| crystal | space group | system | functional | remark | result | lab value |
|---|---|---|---|---|---|---|
| 1T-HfS2 | - | under 4 GPa pressure | optB88-vdW | without LO-TO splitting | top zone-centre optical mode 352 1/cm | HfS2 (1T, P-3m1) at ambient pressure: highest zone-centre phonon 337.4 cm⁻¹ (single crystal, 300 K, Raman scattering) |
| VF2Cl2 | No. 13 | under 4.5 GPa pressure | r²SCAN+D3(BJ) | doubtful: two programs disagree under rVV10 | lattice parameter b 7.222 angstrom; minimum first-shell distance around F 1.864 angstrom; maximum distance from F to its first-shell neighbors 1.864 angstrom | - |
| BaMgAsF | No. 129 | - | WC | doubtful: it includes the strain energy of another functional's geometry | formation energy per atom -2.09 eV/atom | - |
| YRuSi | P4/nmm | on the lattice of YFeSi | r2SCAN | - | average DOS within approximately ±0.2 eV of the Fermi level 0.682 states/eV per atom | - |